## Y₂ZrO₅ [Cmcm], temperature: 300
Boltzmann equation in r2SCAN results
lattice thermal conductivity (κ_xx + κ_yy + κ_zz)/3 at 300 K in r2SCAN: 11.3 W/(m·K)
smallest eigenvalue of the κ_L tensor at 300 K (r2SCAN-BTE): 8.57 W/(m·K)
anisotropy factor κ_lat(max)/κ_lat(min) at T = 300 K from the BTE with the r2SCAN meta-GGA: 1.58
r2SCAN BTE mode-averaged phonon linewidth normalized by frequency at 300 K: 1.77 %
relative coherence contribution to the lattice thermal conductivity at 300 K (BTE, r2SCAN): 3.85 %

## sulvanite-type copper vanadium selenide, temperature: 300
Boltzmann equation in r2SCAN results
lattice thermal conductivity (κ_xx + κ_yy + κ_zz)/3 at 300 K in r2SCAN: 7.3 W/(m·K)
smallest eigenvalue of the κ_L tensor at 300 K (r2SCAN-BTE): 7.34 W/(m·K)
anisotropy factor κ_lat(max)/κ_lat(min) at T = 300 K from the BTE with the r2SCAN meta-GGA: 1.00
r2SCAN BTE mode-averaged phonon linewidth normalized by frequency at 300 K: 1.27 %
relative coherence contribution to the lattice thermal conductivity at 300 K (BTE, r2SCAN): 0.94 %
expt.: thermal conductivity 3.7 W/(m K) (polycrystal, 323 K)

## BeAlAsTe [R3m], temperature: 300
Boltzmann equation in r2SCAN results
lattice thermal conductivity (κ_xx + κ_yy + κ_zz)/3 at 300 K in r2SCAN: 55.5 W/(m·K)
smallest eigenvalue of the κ_L tensor at 300 K (r2SCAN-BTE): 45.53 W/(m·K)
anisotropy factor κ_lat(max)/κ_lat(min) at T = 300 K from the BTE with the r2SCAN meta-GGA: 1.33
r2SCAN BTE mode-averaged phonon linewidth normalized by frequency at 300 K: 0.32 %
relative coherence contribution to the lattice thermal conductivity at 300 K (BTE, r2SCAN): 0.14 %

## Mg₃Zn(O₂)₄ [R3̄], temperature: 300
Boltzmann equation in r2SCAN results
lattice thermal conductivity (κ_xx + κ_yy + κ_zz)/3 at 300 K in r2SCAN: 15.0 W/(m·K)
smallest eigenvalue of the κ_L tensor at 300 K (r2SCAN-BTE): 14.82 W/(m·K)
anisotropy factor κ_lat(max)/κ_lat(min) at T = 300 K from the BTE with the r2SCAN meta-GGA: 1.04
r2SCAN BTE mode-averaged phonon linewidth normalized by frequency at 300 K: 1.15 %
relative coherence contribution to the lattice thermal conductivity at 300 K (BTE, r2SCAN): 3.28 %

## MgGeP2 [I-42d], temperature: 300
Boltzmann equation in r2SCAN results
lattice thermal conductivity (κ_xx + κ_yy + κ_zz)/3 at 300 K in r2SCAN: 23.7 W/(m·K)
smallest eigenvalue of the κ_L tensor at 300 K (r2SCAN-BTE): 22.57 W/(m·K)
anisotropy factor κ_lat(max)/κ_lat(min) at T = 300 K from the BTE with the r2SCAN meta-GGA: 1.15
r2SCAN BTE mode-averaged phonon linewidth normalized by frequency at 300 K: 0.67 %
relative coherence contribution to the lattice thermal conductivity at 300 K (BTE, r2SCAN): 0.93 %

## SnGe₂O₆ [P3̄1m], temperature: 300
Boltzmann equation in r2SCAN results
lattice thermal conductivity (κ_xx + κ_yy + κ_zz)/3 at 300 K in r2SCAN: 30.9 W/(m·K)
smallest eigenvalue of the κ_L tensor at 300 K (r2SCAN-BTE): 30.55 W/(m·K)
anisotropy factor κ_lat(max)/κ_lat(min) at T = 300 K from the BTE with the r2SCAN meta-GGA: 1.04
r2SCAN BTE mode-averaged phonon linewidth normalized by frequency at 300 K: 0.83 %
relative coherence contribution to the lattice thermal conductivity at 300 K (BTE, r2SCAN): 1.09 %

## RbNaMgCl₄ [Pnma], temperature: 300
Boltzmann equation in r2SCAN results
lattice thermal conductivity (κ_xx + κ_yy + κ_zz)/3 at 300 K in r2SCAN: 0.57 W/(m·K)
smallest eigenvalue of the κ_L tensor at 300 K (r2SCAN-BTE): 0.49 W/(m·K)
anisotropy factor κ_lat(max)/κ_lat(min) at T = 300 K from the BTE with the r2SCAN meta-GGA: 1.45
r2SCAN BTE mode-averaged phonon linewidth normalized by frequency at 300 K: 7.85 %
relative coherence contribution to the lattice thermal conductivity at 300 K (BTE, r2SCAN): 34.04 %

## zinc carbodiimide [R3̄m], temperature: 300
Boltzmann equation in r2SCAN results
lattice thermal conductivity (κ_xx + κ_yy + κ_zz)/3 at 300 K in r2SCAN: 5 W/(m·K)
smallest eigenvalue of the κ_L tensor at 300 K (r2SCAN-BTE): 3.85 W/(m·K)
anisotropy factor κ_lat(max)/κ_lat(min) at T = 300 K from the BTE with the r2SCAN meta-GGA: 1.94
r2SCAN BTE mode-averaged phonon linewidth normalized by frequency at 300 K: 6.69 %
relative coherence contribution to the lattice thermal conductivity at 300 K (BTE, r2SCAN): 11.07 %

## K₂Na₂BeP₂ [C2/m], temperature: 300
Boltzmann equation in r2SCAN results
lattice thermal conductivity (κ_xx + κ_yy + κ_zz)/3 at 300 K in r2SCAN: 1.9 W/(m·K)
smallest eigenvalue of the κ_L tensor at 300 K (r2SCAN-BTE): 1.58 W/(m·K)
anisotropy factor κ_lat(max)/κ_lat(min) at T = 300 K from the BTE with the r2SCAN meta-GGA: 1.40
r2SCAN BTE mode-averaged phonon linewidth normalized by frequency at 300 K: 3.80 %
relative coherence contribution to the lattice thermal conductivity at 300 K (BTE, r2SCAN): 9.00 %

## Cs2Li2TiO4 [P-1], temperature: 300
Boltzmann equation in r2SCAN results
lattice thermal conductivity (κ_xx + κ_yy + κ_zz)/3 at 300 K in r2SCAN: 1.03 W/(m·K)
smallest eigenvalue of the κ_L tensor at 300 K (r2SCAN-BTE): 0.79 W/(m·K)
anisotropy factor κ_lat(max)/κ_lat(min) at T = 300 K from the BTE with the r2SCAN meta-GGA: 1.49
r2SCAN BTE mode-averaged phonon linewidth normalized by frequency at 300 K: 5.80 %
relative coherence contribution to the lattice thermal conductivity at 300 K (BTE, r2SCAN): 29.00 %

## Lu₄HfGe₂O₁₂ [C2/m], temperature: 300
Boltzmann equation in r2SCAN results
lattice thermal conductivity (κ_xx + κ_yy + κ_zz)/3 at 300 K in r2SCAN: 12.8 W/(m·K)
smallest eigenvalue of the κ_L tensor at 300 K (r2SCAN-BTE): 11.74 W/(m·K)
anisotropy factor κ_lat(max)/κ_lat(min) at T = 300 K from the BTE with the r2SCAN meta-GGA: 1.20
r2SCAN BTE mode-averaged phonon linewidth normalized by frequency at 300 K: 1.32 %
relative coherence contribution to the lattice thermal conductivity at 300 K (BTE, r2SCAN): 3.40 %

## Be₂PN₃ [Imm2], temperature: 300
Boltzmann equation in r2SCAN results
lattice thermal conductivity (κ_xx + κ_yy + κ_zz)/3 at 300 K in r2SCAN: 192.0 W/(m·K)
smallest eigenvalue of the κ_L tensor at 300 K (r2SCAN-BTE): 139.35 W/(m·K)
anisotropy factor κ_lat(max)/κ_lat(min) at T = 300 K from the BTE with the r2SCAN meta-GGA: 2.10
r2SCAN BTE mode-averaged phonon linewidth normalized by frequency at 300 K: 0.17 %
relative coherence contribution to the lattice thermal conductivity at 300 K (BTE, r2SCAN): 0.17 %

## zircon-type NbBO₄, temperature: 300
Boltzmann equation in r2SCAN results
lattice thermal conductivity (κ_xx + κ_yy + κ_zz)/3 at 300 K in r2SCAN: 38.4 W/(m·K)
smallest eigenvalue of the κ_L tensor at 300 K (r2SCAN-BTE): 34.55 W/(m·K)
anisotropy factor κ_lat(max)/κ_lat(min) at T = 300 K from the BTE with the r2SCAN meta-GGA: 1.34
r2SCAN BTE mode-averaged phonon linewidth normalized by frequency at 300 K: 0.65 %
relative coherence contribution to the lattice thermal conductivity at 300 K (BTE, r2SCAN): 1.21 %

## K₆Mg₃As₄S₁₂ [I4̄3d], temperature: 300
Boltzmann equation in r2SCAN results
lattice thermal conductivity (κ_xx + κ_yy + κ_zz)/3 at 300 K in r2SCAN: 0.37 W/(m·K)
smallest eigenvalue of the κ_L tensor at 300 K (r2SCAN-BTE): 0.37 W/(m·K)
anisotropy factor κ_lat(max)/κ_lat(min) at T = 300 K from the BTE with the r2SCAN meta-GGA: 1.00
r2SCAN BTE mode-averaged phonon linewidth normalized by frequency at 300 K: 6.85 %
relative coherence contribution to the lattice thermal conductivity at 300 K (BTE, r2SCAN): 61.46 %

## Be₁₂Sn₂O₁₅ [P3m1], temperature: 300
Boltzmann equation in r2SCAN results
lattice thermal conductivity (κ_xx + κ_yy + κ_zz)/3 at 300 K in r2SCAN: 16.54 W/(m·K)
mean phonon Γ/ω (r2SCAN, 300 K): 0.6 %
relative coherence contribution to the lattice thermal conductivity at 300 K (BTE, r2SCAN): 4.19 %

## ZrSn₂O₆ [Pnnm], temperature: 300
Boltzmann equation in r2SCAN results
lattice thermal conductivity (κ_xx + κ_yy + κ_zz)/3 at 300 K in r2SCAN: 26.8 W/(m·K)
smallest eigenvalue of the κ_L tensor at 300 K (r2SCAN-BTE): 19.47 W/(m·K)
anisotropy factor κ_lat(max)/κ_lat(min) at T = 300 K from the BTE with the r2SCAN meta-GGA: 1.92
r2SCAN BTE mode-averaged phonon linewidth normalized by frequency at 300 K: 1.13 %
relative coherence contribution to the lattice thermal conductivity at 300 K (BTE, r2SCAN): 3.41 %

## zinc-blende ZnO, temperature: 300
Boltzmann equation in r2SCAN results
lattice thermal conductivity (κ_xx + κ_yy + κ_zz)/3 at 300 K in r2SCAN: 53.0 W/(m·K)
smallest eigenvalue of the κ_L tensor at 300 K (r2SCAN-BTE): 53.03 W/(m·K)
anisotropy factor κ_lat(max)/κ_lat(min) at T = 300 K from the BTE with the r2SCAN meta-GGA: 1.00
r2SCAN BTE mode-averaged phonon linewidth normalized by frequency at 300 K: 0.72 %
relative coherence contribution to the lattice thermal conductivity at 300 K (BTE, r2SCAN): 0.50 %
expt.: ZnO (wurtzite, P63mc): thermal conductivity 0.54 W/(cm K), or 54 W/(m K) (300 K)

## MgBeMn₂Ga₃AlMo₃O₁₆ [P3m1], temperature: 300
Boltzmann equation in r2SCAN results
remark: without scattering by spins
lattice thermal conductivity (κ_xx + κ_yy + κ_zz)/3 at 300 K in r2SCAN: 11.0 W/(m·K)
smallest eigenvalue of the κ_L tensor at 300 K (r2SCAN-BTE): 8.65 W/(m·K)
anisotropy factor κ_lat(max)/κ_lat(min) at T = 300 K from the BTE with the r2SCAN meta-GGA: 1.40

## beryllium monoxide [F4̄3m], temperature: 300
Boltzmann equation in r2SCAN results
lattice thermal conductivity (κ_xx + κ_yy + κ_zz)/3 at 300 K in r2SCAN: 459.0 W/(m·K)
smallest eigenvalue of the κ_L tensor at 300 K (r2SCAN-BTE): 459.08 W/(m·K)
anisotropy factor κ_lat(max)/κ_lat(min) at T = 300 K from the BTE with the r2SCAN meta-GGA: 1.00
r2SCAN BTE mode-averaged phonon linewidth normalized by frequency at 300 K: 0.16 %
relative coherence contribution to the lattice thermal conductivity at 300 K (BTE, r2SCAN): 0.24 %
expt.: BeO (beryllia, P63mc): thermal conductivity 260 W/(m K) (298 K)

## Sr₂Pb [Fm3̄m], temperature: 300
Boltzmann equation in r2SCAN results
lattice thermal conductivity (κ_xx + κ_yy + κ_zz)/3 at 300 K in r2SCAN: 2.79 W/(m·K)
smallest eigenvalue of the κ_L tensor at 300 K (r2SCAN-BTE): 2.79 W/(m·K)
anisotropy factor κ_lat(max)/κ_lat(min) at T = 300 K from the BTE with the r2SCAN meta-GGA: 1.00
r2SCAN BTE mode-averaged phonon linewidth normalized by frequency at 300 K: 2.03 %
relative coherence contribution to the lattice thermal conductivity at 300 K (BTE, r2SCAN): 4.47 %

## FrNb₃O₈ [P2₁/m], temperature: 300
Boltzmann equation in r2SCAN results
lattice thermal conductivity (κ_xx + κ_yy + κ_zz)/3 at 300 K in r2SCAN: 1.23 W/(m·K)
smallest eigenvalue of the κ_L tensor at 300 K (r2SCAN-BTE): 0.59 W/(m·K)
anisotropy factor κ_lat(max)/κ_lat(min) at T = 300 K from the BTE with the r2SCAN meta-GGA: 2.98
r2SCAN BTE mode-averaged phonon linewidth normalized by frequency at 300 K: 3.14 %
relative coherence contribution to the lattice thermal conductivity at 300 K (BTE, r2SCAN): 20.86 %

## CuPt-ordered GaAlAs₂, temperature: 300
Boltzmann equation in r2SCAN results
lattice thermal conductivity (κ_xx + κ_yy + κ_zz)/3 at 300 K in r2SCAN: 42.8 W/(m·K)
smallest eigenvalue of the κ_L tensor at 300 K (r2SCAN-BTE): 38.16 W/(m·K)
anisotropy factor κ_lat(max)/κ_lat(min) at T = 300 K from the BTE with the r2SCAN meta-GGA: 1.18
r2SCAN BTE mode-averaged phonon linewidth normalized by frequency at 300 K: 0.30 %
relative coherence contribution to the lattice thermal conductivity at 300 K (BTE, r2SCAN): 0.00 %
expt.: Al0.5Ga0.5As (alloy, F-43m): thermal conductivity 11 W/(m K) (alloy)

## MgSi₂C₂ [R3̄m], temperature: 300
Boltzmann equation in r2SCAN results
lattice thermal conductivity (κ_xx + κ_yy + κ_zz)/3 at 300 K in r2SCAN: 53.19 W/(m·K)
smallest eigenvalue of the κ_L tensor at 300 K (r2SCAN-BTE): 35.67 W/(m·K)
anisotropy factor κ_lat(max)/κ_lat(min) at T = 300 K from the BTE with the r2SCAN meta-GGA: 1.74
mean phonon Γ/ω (r2SCAN, 300 K): 0.5 %
relative coherence contribution to the lattice thermal conductivity at 300 K (BTE, r2SCAN): 0.00 %

## sodium erbium tetrafluoride [P3], temperature: 300
Boltzmann equation in r2SCAN results
lattice thermal conductivity (κ_xx + κ_yy + κ_zz)/3 at 300 K in r2SCAN: 2.2 W/(m·K)
smallest eigenvalue of the κ_L tensor at 300 K (r2SCAN-BTE): 2.00 W/(m·K)
anisotropy factor κ_lat(max)/κ_lat(min) at T = 300 K from the BTE with the r2SCAN meta-GGA: 1.31
mean phonon Γ/ω (r2SCAN, 300 K): 3.7 %